DFT results

Mn₂CrGeS₆ (R3), +4.5% [0001] uniaxial strain
functional: MACE-MPA-0 (machine-learned potential)
energy relative to the unstrained structure: 7.678 meV/atom
uniaxial normal stress (compression negative): 3.081 GPa

CaYSe₂ (Fd3̄m)
functional: DFT (r2SCAN)
DOS within ~0.4 eV of E_F: 0.356 states/eV per atom
ΔE vs. P4/mmm order: -1.420 meV/atom

Cr₃MnSe₈ (R3̄m), biaxially strained by -4.5% in the (0001) plane, cell otherwise fixed
functional: rev-vdW-DF2
DOS within ~0.4 eV of E_F: 0.627 states/eV per atom
degree of spin polarisation around E_F: 50.03 %
largest local spin magnetic moment μ_spin: 2.721 μB
energy relative to the unstrained structure: 34.70 meV/atom
direction-averaged in-plane stress σ_ip (positive for tension): -6.131 GPa

Ti₅In₃ (P6₃/mcm)
functional: SevenNet-0 (machine-learned potential)
bulk modulus K: 99 GPa

ZrPt₃Se₅Te₃ (P3m1), shear strain of +1.5% between the [112̄0] and [11̄00] directions
functional: rev-vdW-DF2
computed electronic band gap: 0.0 eV

VPd₃ (P6₃/mmc)
functional: MEAM (force field)
elastic constant C44: 51.16 GPa
Hill-averaged Poisson ratio: 0.367
polycrystalline longitudinal elastic wave velocity v_l: 5.370 km/s
transverse acoustic velocity v_T in polycrystalline form: 2.458 km/s
Debye temperature derived from elastic moduli: 338.2 K
measured: VPd3 (I4/mmm): longitudinal speed of sound 5.14 km/s (by ultrasonic measurement, on a polycrystal), transverse speed of sound 2.66 km/s (by ultrasonic measurement, on a polycrystal)

C₆H₁₈Cr₂N₁₂ (R3̄), pressure: 4 GPa
functional: PBEsol+DMFT
maximum dynamically screened moment of a d shell in the paramagnetic state: 3.099 μB
max. instantaneous d moment: 3.264 μB

Mg4IrPtAl2 (P-6m2), +2% biaxial strain in the (0001) plane
functional: SCAN+rVV10
DOS within ~0.2 eV of E_F: 0.475 states/eV per atom
direction-averaged in-plane stress σ_ip (positive for tension): 4.248 GPa

scandium oxyiodide (Pmmn)
functional: HSE06+D3(BJ)
electron band mass: 1.31 m₀

Mg₂Mn₂S₃Se (Cm), +3% [001] uniaxial strain
functional: DFT (r2SCAN)
computed electronic band gap: 2.1 eV

RaIrPtSe₆ (P312)
functional: hybrid DFT (HSE06)
remark: doubtful: it includes the strain energy of another functional's geometry
E_f: -0.5 eV/atom

SiF4 (C2/c), +1% biaxial strain in the (001) plane
functional: HSE06+BSE
lowest direct exciton binding energy: 3.327 eV
energy of the first bright exciton: 8.040 eV
refractive index n at 589 nm with electron-hole interaction: 1.354